## ordered Al0.5Ga0.5N in P3m1, no. 156, 4 + 4 superlattice
PET-OMat-S (machine-learned potential) results
volume: 11 Å³/atom

## Mn2Fe2CoNi in P4mm, no. 99, 1 + 1 superlattice
PBEsol results
volume: 11 Å³/atom

## BaPtAl in P-6m2, no. 187
PBEsol results
volume: 27 Å³/atom

## YTaO4 in I-4m2
PBE results
volume: 15 Å³/atom
observed: YTaO4 (P2/c): volume = 12.25 Å³/atom (diffraction)

## cubic perovskite caesium tin chloride
PBEsol results
volume: 33 Å³/atom
observed: volume = 33.35 Å³/atom (diffraction)

## rhombohedral BiAlO3
PBE results
volume: 11 Å³/atom

## Sc2Nb2AuAg in Cm, no. 8
PBE results
volume: 19 Å³/atom

## Li4Ag2BiSb in P-4m2, no. 115, 3 + 3 superlattice
PBEsol results
volume: 18 Å³/atom

## SnGeS3Se in P3m1, no. 156, 1 + 1 superlattice
PET-MAD-S 1.6+D3(BJ) (machine-learned potential) results
volume: 22 Å³/atom

## Zn2SSe in P3m1
LDA results
volume: 20 Å³/atom

## ordered CdSe0.5Te0.5 in P3m1, no. 156
PET-OMat-S (machine-learned potential) results
volume: 33 Å³/atom

## InSn in P4/mmm, no. 123, 1 + 1 superlattice
PBE results
volume: 28 Å³/atom

## CoNiCu in P3m1, no. 156
PBEsol results
volume: 11 Å³/atom

## cubic BaTiO3 in Pm-3m
rigid-ion Morse (force field) results
volume: 13 Å³/atom
observed: volume = 13.14 Å³/atom (298 K, diffraction)

## diamond cubic elemental silicon in Fd-3m, no. 227
Tersoff (force field) results
volume: 20 Å³/atom
observed: volume = 20.02 Å³/atom (298 K, diffraction)

## 4H-zinc monosulfide
CHGNet 0.3.0 (machine-learned potential) results
volume: 20 Å³/atom
observed: volume = 19.81 Å³/atom (4-layer polytype, diffraction)

## CuPt-ordered GaAs0.5Sb0.5 in R3m, no. 160
PBE results
volume: 27 Å³/atom

## TiVGe2 in Immm
PET-OMat-S (machine-learned potential) results
volume: 15 Å³/atom

## ordered ZnS0.75Se0.25 in Cm, no. 8
MACE-MPA-0+D3(BJ) (machine-learned potential) results
volume: 20 Å³/atom

## GaAlAsP in Pmm2, 3 + 3 superlattice
PBEsol results
volume: 22 Å³/atom

## TiVO4 in Pnc2, no. 30
PET-OMat-S (machine-learned potential) results
volume: 10 Å³/atom

## 3C-metallic silver
PBE results
volume: 18 Å³/atom
observed: volume = 16.87 Å³/atom (diffraction)

## LiAgF in C2/m, no. 12, 2 + 2 superlattice
PBEsol results
volume: 14 Å³/atom

## zirconium chloride (ZrCl4) in P2/c, no. 13
r2SCAN+D3(BJ) results
volume: 27 Å³/atom
observed: volume = 27.82 Å³/atom (diffraction)

## Zn2STe in P-4m2
PBE results
volume: 25 Å³/atom

## Cd4SSe2Te in Pmmm, no. 47
r2SCAN results
volume: 24 Å³/atom

## Nb6GaSb in Pm-3, no. 200, 1 + 1 superlattice
PET-OMAD-S (machine-learned potential) results
volume: 17 Å³/atom

## MoWRu4Co2 in P-6m2, 1 + 1 superlattice
LDA results
remark: doubtful
volume: 13 Å³/atom

## WMoSe2S2 in P-6m2, no. 187, 4 + 4 superlattice
PBE+D3(BJ) results
volume: 19 Å³/atom

## BaSrMnWO6 in F-43m, no. 216, 1 + 1 superlattice
PET-OMat-S+D3(BJ) (machine-learned potential) results
volume: 14 Å³/atom

## PbGeSn2S2Se2 in P4/mmm, no. 123, 1 + 1 superlattice
LDA results
volume: 24 Å³/atom

## Ti2FeNiSn2 in P-4m2, no. 115, 1 + 1 superlattice
PBE results
volume: 18 Å³/atom